First-principles data

formula  space group  theory  result  expt.
tetragonal NaAgCl2  P-4m2  DFT-PBEsol  density ρ 3.092 g/cm^3; average nearest-neighbor distance 2.582 Å; lattice parameter a 4.403 Å; average distance from the Na site to its 4 nearest neighbors 2.662 Å  -
rhombohedral niobium nitride  R3m  DFT (r2SCAN)  density ρ 8.218 g/cm^3; average nearest-neighbor distance 2.208 Å; lattice parameter a 2.967 Å; unit cell dimension c 17.01 Å; average distance from the Nb site to its 6 nearest neighbors 2.223 Å  NbN (phase not stated): density = 8.4 g/cm³ (298 K)
Ga3B2P5  Imm2  DFT (r2SCAN)  density ρ 3.895 g/cm^3; average nearest-neighbor distance 2.105 Å; lattice parameter a 3.562 Å; lattice parameter b 17.84 Å; unit cell dimension c 5.175 Å; average distance from the P site to the atoms in its nearest-neighbour shell 2.139 Å  -
AuIn2  I4/mcm  DFT (r2SCAN)  density ρ 10.62 g/cm^3; average nearest-neighbor distance 2.930 Å; lattice parameter a 6.792 Å; unit cell dimension c 5.782 Å; average distance from the Au site to its 10 nearest neighbors 2.938 Å  AuIn2 (Fm-3m): density = 10.3 g/cm³
hexagonal Ni6SnSb  P-6m2  DFT (r2SCAN)  density ρ 9.815 g/cm^3; average nearest-neighbor distance 2.551 Å; lattice parameter a 5.233 Å; unit cell dimension c 4.227 Å; mean bond length at the Sn site for 12-fold coordination 2.624 Å; mean bond length at the Sb site for 12-fold coordination 2.621 Å  -
monoclinic Hf3TaSe6Te2  P2/m  r2SCAN+D3(BJ)  density ρ 7.766 g/cm^3; average nearest-neighbor distance 2.674 Å; lattice parameter a 6.465 Å; lattice parameter b 3.720 Å; unit cell dimension c 12.85 Å; angle between the a and c axes of the conventional cell 90.46 °  -
MoSiGe  P3212  DFT (r2SCAN)  density ρ 7.694 g/cm^3; average nearest-neighbor distance 2.601 Å; lattice parameter a 4.692 Å; unit cell dimension c 6.678 Å; mean bond length at the Si site for 10-fold coordination 2.666 Å; mean bond length at the Ge site for 10-fold coordination 2.669 Å  -
tetragonal ordered Cs0.25K0.25Rb0.5MgAs  I4mm  DFT (r2SCAN)  density ρ 3.534 g/cm^3; average nearest-neighbor distance 2.995 Å; lattice parameter a 6.506 Å; unit cell dimension c 16.42 Å; average distance from the As site to its 4 nearest neighbors 2.722 Å  -
Zn2F3I  Cm  HSE06+D3  density ρ 3.664 g/cm^3; average nearest-neighbor distance 2.051 Å; lattice parameter a 11.58 Å; lattice parameter b 5.881 Å; unit cell dimension c 4.431 Å; angle between the a and c axes of the conventional cell 109.1 °  -
triclinic ordered ZnPSe2.5S0.5  P1  HSE06+D3  density ρ 4.530 g/cm^3; average nearest-neighbor distance 2.234 Å; lattice parameter a 6.194 Å; lattice parameter b 6.231 Å; unit cell dimension c 7.641 Å; average S nearest-neighbor distance 2.017 Å  -
orthorhombic ScRhCuAu  Pmmm  DFT (r2SCAN)  density ρ 11.14 g/cm^3; average nearest-neighbor distance 2.688 Å; lattice parameter a 3.739 Å; lattice parameter b 3.863 Å; unit cell dimension c 4.215 Å; average distance from the Cu site to its 12 nearest neighbors 2.788 Å  -
ilmenite sodium niobate  -  DFT (r2SCAN)  density ρ 4.251 g/cm^3; average nearest-neighbor distance 1.983 Å; lattice parameter a 5.342 Å; unit cell dimension c 15.54 Å; average distance from the Na site to its 5 nearest neighbors 2.392 Å  a = 5.335, c = 15.611 Å (powder, Powder X-ray Rietveld refinement); NaNbO3 (orthorhombic, Pbcm): density = 4.55 g/cm³